First-principles data

HSEsol gives YAgTe2 in P-421m a calculated band gap of 1.4 eV.
HSE predicts that Cr2Ra3Se6 in R-3c has a calculated band gap of 1.7 eV.
HSE predicts that Na2SnB2O6 in R-3 has a calculated band gap of 5.3 eV.
r²SCAN predicts that Cd4SrO5 in I4/m has a calculated band gap of 0.8 eV.
HSE gives ordered MgGe0.5Si0.5N2 in Pc a calculated band gap of 4.9 eV.
DD-r2SCANH with spin-orbit coupling predicts that RhInO3 perovskite has a calculated band gap of 2.0 eV.
HSE gives CaPtO3 in Cmcm a calculated band gap of 3.1 eV.
PBE0 predicts that Ga4K2O7 in C222_1 has a calculated band gap of 5.0 eV.
HSE gives orthorhombic ZnSnN2 in Pna21 a calculated band gap of 1.4 eV.
HSE predicts that AlPO4 in I-4 has a calculated band gap of 7.8 eV. As measured, AlPO4 (phase not stated) has an optical gap of 8.1 eV.
an optimally tuned hybrid gives α-Si3N4 a calculated band gap of 7.1 eV. In experiments on it, the optical gap is 5.6 eV (powder, diffuse reflectance edge).
DD-r2SCANH with spin-orbit coupling predicts that ordered Cd0.5Zn0.5Te in I-42d has a calculated band gap of 1.8 eV.
r²SCAN gives GdLiSb2 in P4/nmm a calculated band gap of 0.0 eV.
HSE gives CaAg2C2O6 in R-3 a calculated band gap of 3.3 eV.
HSE gives Cd2HgS3 in Cmc2_1 a calculated band gap of 1.6 eV.
r²SCAN predicts that Ce3GeO8 in I-42m has a calculated band gap of 2.0 eV.
G0W0 with spin-orbit coupling gives GaSc3O6 in R-3 a calculated band gap of 7.1 eV.
r2SCAN+rVV10 predicts that Ga3LaCaOS6 in P2_1 has a calculated band gap of 3.1 eV.
HSE predicts that Au2BaP4 in Fddd has a calculated band gap of 0.7 eV.
DD-RSH-CAM with spin-orbit coupling predicts that HfYF7 in P2_1 has a calculated band gap of 13.6 eV.
HSE06+D3 gives GaS in R3m a calculated band gap of 2.2 eV. As measured, GaS (3-layer polytype, R3m) has a band gap of 2.53 eV (nanostructure, optical).
HSE gives Ag2HgGeSe4 in I-42m a calculated band gap of 0.5 eV.
HSE predicts that Cd2MgTe3 in Cc has a calculated band gap of 2.1 eV.
r2SCAN+rVV10 gives Na5Nd4Si4O16F in I-4 (remark: 4f levels left out) a calculated band gap of 5.3 eV.
G0W0 with spin-orbit coupling gives CdMg2SeS2 in Cmc2_1 a calculated band gap of 4.1 eV.
r²SCAN gives Ga3Fe2 in P-3m1 a calculated band gap of 0.0 eV.
HSE predicts that MgCu2SiS4 in Pmn2_1 has a calculated band gap of 3.1 eV. Measurements on it find a band gap of 3.2 eV (powder, UV/Vis/NIR diffuse reflectance).
DD-r2SCANH gives VNa3O4 in I-42m a calculated band gap of 8.0 eV.
r2SCANh gives kuksite (Pb3Zn3TeO14P2) a calculated band gap of 4.6 eV. Measurements on it find a band gap of 4.9 eV (trigonal).
HSE predicts that K2C2O4 in Pbam has a calculated band gap of 4.4 eV.
HSE gives CaGeN in P-3m1 a calculated band gap of 0.0 eV.
r2SCANh predicts that AuTl3O6 in P-1 has a calculated band gap of 0.5 eV.